Computed values

* C DB backed by three Si atoms near the interface of SiO₂ with the polar faces of 4H-SiC, interface model 2, 0.8 Å into the 4H-SiC from interface 2, the C face, (000-1), of 4H-SiC against SiO2, total charge 0, reaction: C• + H2 → C-H + H: LC-ωPBE (remark: one path at one site in one model; the start is hardly a minimum; the same calculation in HSE06 missed its lab check) formation energy of the initial state from the neutral dangling bond and gas-phase H₂ 0.99 eV
* bare Ni(111) surface, ordered monolayer of the amine C12H27N (R-NH2 → RNH2*, R = dodecyl), molecules packed at 4.81 per nm², 1 to a cell: r2SCAN+rVV10 on rev-vdW-DF2 geometries (remark: not checked against measurements; uncertain by about 0.2 μB) adsorbate-induced shift in the spin moment of the FM slab -0.3 μB per molecule
* amorphous 3:2:1 indium-gallium-zinc oxide, O atom (bonded to 1 In, 1 Ga and 1 Zn at 1.82 to 2.14 Å) (the higher in coupling of 2 such), quenched sample no. 6, free of defects: LAK on r2SCAN geometries (remark: such values missed their lab check; a learned potential made the glass; the sign means little, as η is near 1) ¹⁷O quadrupolar coupling constant C_Q 4.33 MHz
* (100) silicon with a 2×1 dimer reconstruction and every dimer atom singly Cl-terminated, etch step (*Si)2(*SiCl)SiCl + CF3(g) → (*Si)2SiCl(CF3) + *SiCl• (CF3• breaking the Si-Si dimer bond), simulation cell of 1.18 nm²: r2SCAN+rVV10 change in the slab's outward dipole per simulation cell on going from the unreacted surface to the saddle point 0.08 e Å, Hirshfeld charge on the reacting C atom at the transition state 0.24 e, Δμ⊥ per cell (initial surface → adsorbed products, outward positive) -0.05 e Å
* Si–O bond cleavage in SiF₃-OSi(OH)₃ (a cluster model of SiO₂) by OH⁻ in aqueous solution, associative pathway, 4 additional explicit waters, etchant concentration 1 mol/L: ωB97M-V/C-PCM//B3LYP-D4 (remark: this method missed its lab check) ΔG(separated reactants → reactant complex) at 25 °C -31.9 kJ mol⁻¹, free energy of intermediate 1 (adduct) at 25 °C with respect to the separated reactants -33.5 kJ mol⁻¹, ΔG‡ of TS2 (2 H transfers) measured from the separated reactants at 25 °C -32.1 kJ mol⁻¹, free energy of intermediate 2 (an adduct) with respect to the isolated reactants at 25 °C -91.3 kJ mol⁻¹, G_rel of the 3rd TS (Si-O bond-forming step, T = 25 °C, zero at separated reactants) -56.4 kJ mol⁻¹, ΔG(INT3, adduct) vs. separated reactants at 25 °C -66.0 kJ mol⁻¹
* initially clean Mo(110) with 10.7 H atoms added per nm², recoil ejection of H from the surface, single recoil event of 3.305 eV, outermost H knocked outward at 0° to the surface normal, 3 H-Mo bonds to the substrate, 0.84 nm² supercell at 0 K: r2SCAN molecular dynamics displacement of H along the outward surface normal after 2.2 fs 0.54 Å, displacement of H along the outward surface normal after 4.75 fs 1.07 Å, displacement of H along the outward surface normal after 7.53 fs 1.50 Å, displacement of H along the outward surface normal after 12.43 fs 2.01 Å, displacement of H along the outward surface normal after 19.59 fs 2.51 Å
* the aqueous conversion of [Zr(C6H5O)(OH)3(H2O)2] (distorted octahedral, singlet, ligand bound by 1 phenolic O) to [Zr(C6H5O)(OH)3(H2O)3] (pentagonal bipyramidal, singlet, ligand bound by 1 phenolic O), balanced by liquid water; ligand, in any protonation state: phenolate: PBE0-D3(BJ)/SMD//B3LYP-D4 with no outer waters (remark: not checked against measurements) standard-state Gibbs free energy change (25 °C) 42.5 kJ mol⁻¹
* hexagonal NV [P6̄m2, #187], vacancy-assisted Hf migration, at a V lattice site with a paired V vacancy, rich limits bounded by the pure elements or by spontaneously forming vacancies, no competing compounds included: optB86b-vdW on r2SCAN geometries (remark: the same calculation in r2SCAN missed its lab check; a structure wasn't relaxed in its final electronic state; diffusion in real samples may be far faster) Q with thermal equilibrium vacancies (V-rich limit) 6.67 eV, Q with thermal equilibrium vacancies (N-rich limit) 3.94 eV
* gaseous SnH2(PMe3), name: dihydrido(trimethylphosphine)tin: binary-encounter-Bethe (BEB) theory on G0W0 levels//ωB97X-D3(BJ) (remark: this method missed its lab check) peak total electron-impact ionisation cross-section 19.5 Å²
* amorphous InZnO_x (In/Zn = 5/1), H atom (of a hydroxyl; nearest O at 0.983 and 1.77 Å; its O has In at 2.18 Å (which has 6 O), In at 2.19 Å (5 O), In at 2.32 Å (6 O)) at interstitial H (charge +1; as a hydroxyl; nearest metals Zn at 2.3 Å, In at 2.4 Å, In at 2.4 Å, In at 2.6 Å and In at 3.7 Å): HSE06 on r2SCAN geometries (remark: such values missed their lab check, which had only other elements; a learned potential made the glass) quadrupolar coupling C_Q(²H) 0.239 MHz, electric-field-gradient (EFG) asymmetry η 0.03
* monoclinic HfO₂ [P2₁/c, #14], pair made of a N atom occupying an O lattice site and a Ti atom occupying a Hf lattice site, charge 0, spin 1/2, on the O site with 3 Hf at a mean 2.08 Å, about C1 symmetry, nucleus: Hf with 6 O at 2.04 to 2.24 Å and 1 N at 2.16 Å, 2.16 Å from the atom with the most spin: HSE06 (remark: this charge is never the stable one) spin-up minus spin-down electron count in the atom's Voronoi cell 0.004 electrons, d-orbital spin population in the atom's PAW sphere -0.001 electrons
* amorphous 1:4:1 indium-gallium-zinc oxide, Ga atom (bonded to 4 O; 3.98 Å from the defect) at an O vacancy (charge +2; the missing O was bonded to 2 Ga and 1 Zn; nearest metals Ga at 1.6 Å, Ga at 2.4 Å, Zn at 2.7 Å, Ga at 3.0 Å and Ga at 3.5 Å): HSE06 on r2SCAN geometries (remark: such values missed their lab check; a learned potential made the glass; includes a lasting rearrangement of the glass) ⁷¹Ga quadrupole coupling constant (C_Q) 13.9 MHz
* amorphous In-Ga oxide (In:Ga = 1:5), O atom (bonded to 1 In and 2 Ga at 1.86 to 2.20 Å) (the higher in coupling of 2 such), defect-free, quenched sample 8: r2SCAN with semicore states (remark: such values missed their lab check; a learned potential made the glass) ¹⁷O quadrupolar coupling constant C_Q 4.90 MHz
* gaseous SiBr(OMe)2, name: bromodimethoxosilicon: binary-encounter-Bethe (BEB) theory on G0W0 levels//ωB97X-D3(BJ) (remark: this method missed its lab check) peak total electron-impact ionisation cross-section 16.5 Å²
* orthorhombic IrSi [Pnma, #62], (100) surface plane, MnP prototype, axis order b < a < c, 16.6-Å slab, 1×1 relaxation cell, cleavage between planes spaced 0.76 Å, Si termination on both surfaces: r2SCAN WF 5.0 eV; vs measured: IrSi (Pnma): work function = 5.08 eV (photoemission in UHV)
* baddeleyite (O₂Zr), pair made of a N atom occupying an O lattice site and a Ta atom occupying a Zr lattice site, charge -1, spin 1/2, on the O site with 4 Zr at a mean 2.21 Å, about C1 symmetry, nucleus: Zr with 6 O at 2.08 to 2.29 Å and 1 N at 2.12 Å, 3.93 Å from the atom with the most spin: HSE06 (remark: hardly checked against measurements for such a metal; the isotropic part is numerically unsure by about 3 MHz; the isotropic part lacks core polarization) ⁹¹Zr principal hyperfine coupling constant of smallest magnitude -1.35 MHz, zirconium-91 principal hyperfine coupling (intermediate in magnitude) -3.04 MHz, A(⁹¹Zr) principal value (largest in magnitude) -5.53 MHz